Computed values

We ran GGA-PBEsol on Y2InGaO6 [P-6m2] (+2% biaxial strain in the (0001) plane) and found that its reciprocal of the direction-averaged inverse hole effective mass is 1.080 m0, its strain energy is 6.490 meV/atom and its average in-plane normal stress (+ tensile, − compressive) is 3.957 GPa. We ran GGA-PBE on Sc2TaNbO8 [C2] and found that its electron effective mass m* is 2.38 m0. When In2GaAs3 [P63mc] is calculated with PET-OMat-S (machine-learned potential), the configurational energy relative to the ordered P3m1 structure containing 33% unlike pairs is 0.171 meV/atom. We ran GGA-PBE on ordered Hf0.25Zr0.75O2 [R-3m] and found that its heat of formation is -3.39 eV/atom. We ran r²SCAN on ordered Zr0.75Ti0.25S2 [Pmm2] and found that its heat of formation is -1.64 eV/atom. We ran PBE+D3(BJ) on Ga4Te2SeS [P3m1] (P3m1 site ordering, fraction of unlike pairs = 25%) and found that its unit-cell edge length a is 3.893 Å, its length of lattice vector c is 16.09 Å, its ρ_calc is 5.074 g cm⁻³ and its average nearest-neighbor distance is 2.496 Å. We ran LDA on bcc gold (remark: doubtful) and found that its N(E) within ~0.2 eV of E_F is 0.282 states/eV per atom. We ran LAK on LaMnGa2 [P4/mmm] and found that its N(E) within ~0.2 eV of E_F is 0.421 states/eV per atom, its average electron speed at the Fermi level is 4.918 10⁵ m/s, its degree of spin polarisation around E_F is -16.90 % and its maximum local spin moment is 3.796 Bohr magnetons. We ran GGA-PBE on vacancy-ordered double perovskite cesium hexachloromolybdate(IV) and found that its N(E) within ~0.2 eV of E_F is 0.761 states/eV per atom, its degree of spin polarisation around E_F is 100 %, its G_VRH is 3.93 GPa, its Young's modulus (Voigt–Reuss–Hill average) is 10.35 GPa, its elastic constant C11 is 12.69 GPa and its elastic constant C12 is 7.73 GPa. When delta′-Ti2N [I41/amd] (at 7.5 GPa) is calculated with GGA-PBEsol, the unit-cell edge length a is 4.067 Å, the length of lattice vector c is 8.630 Å, the ρ_calc is 5.107 g cm⁻³, the average nearest-neighbor distance is 2.015 Å, the shortest bond length from Ti to its first coordination sphere is 2.015 Å and the maximum first-shell Ti–neighbour separation r_max is 2.038 Å. As measured, Ti2N (P42/mnm) at ambient pressure has a density of 4.913 g/cm³ (X-ray density). As measured, Ti2N (α, tetragonal, I41/amd) at ambient pressure has a = 4.14, c = 8.805 Å. We ran r²SCAN on thortveitite-type Mn2P2O7 [C2/m] (+0.5% biaxial strain in the (100) plane) and found that its maximum local spin moment is 4.571 Bohr magnetons. When TiNbCGe [R3m] is calculated with PET-MAD-S 1.6 (machine-learned potential) (remark: without LO-TO splitting), the highest Γ-point phonon frequency is 628 1/cm. We ran HSE on Sc3Y2GaN6 [R3] and found that its calculated lowest direct bandgap is 3.192 eV. When Sr3MgPtO6 [R-3c] (+0.8% strain applied along the [1-100] axis) is calculated with PET-MAD-S 1.6 (machine-learned potential), the strain energy is 0.424 meV/atom and the uniaxial stress σ (positive in tension) is 1.272 GPa. We ran LDA on PtNiAl3 [P3m1] and found that its N(E) within ~0.2 eV of E_F is 0.214 states/eV per atom. We ran GGA-PBE on aluminum and found that its V/N is 16.4 Å^3/atom. In the lab, it shows a volume of 16.60 Å³/atom (diffraction). When alpha-cesium chloride [Pm-3m] (+1.5% (111) biaxial strain, out-of-plane dimension fixed) is calculated with r²SCAN, the strain energy is 1.443 meV/atom and the average in-plane normal stress (+ tensile, − compressive) is 0.588 GPa. We ran SevenNet-l3i5 (machine-learned potential) on In2GaAl3As6 [Cm] (-1% equibiaxial strain in (010)) and found that its V/N is 25.3 Å^3/atom. We ran LDA (VWN) on IrRhNiAl3 [P4mm] and found that its N(E) within ~0.2 eV of E_F is 0.423 states/eV per atom. When Pd2Ni2AuIn5 [Pm] (-2% equibiaxial strain in (001)) is calculated with GGA-PBEsol, the unit-cell edge length a is 5.273 Å, the b-axis lattice constant is 4.304 Å, the length of lattice vector c is 7.911 Å, the ρ_calc is 10.19 g cm⁻³, the average nearest-neighbor distance is 2.622 Å and the shortest bond length from Ni to its first coordination sphere is 2.594 Å. We ran LAK on CSi7 [Amm2] (+2.4% equibiaxial strain in (100)) and found that its N(E) within ~0.2 eV of E_F is 0.033 states/eV per atom. When boron sulfide [R-3c] is calculated with r²SCAN+rVV10, the V/N is 17.8 Å^3/atom. Measurements on B2S3 (P21/c) find a volume of 20.04 Å³/atom (diffraction). We ran PET-OMAD-S (machine-learned potential) on Au3Ga3Bi2 [Pmm2] and found that its B_0 is 69 GPa. When VCo2Ge [Fm-3m] (at 12 GPa) is calculated with LDA, the magnetization M is 0.51 μ_B/atom.